Calculated properties

| Crystal | Symmetry | Functional | Atomic volume [Å³ per atom] | experiment |
|---|---|---|---|---|
| Sc$_{2}$Te$_{3}$ (scandium telluride) | R-3 | r2SCAN+rVV10 | 30.0 | Sc2Te3 (Fddd): volume = 29.41 Å³/atom (298 K, diffraction) |
| InSnTe$_{3}$ (indium tin telluride) | R3m | r2SCAN | 33.2 | - |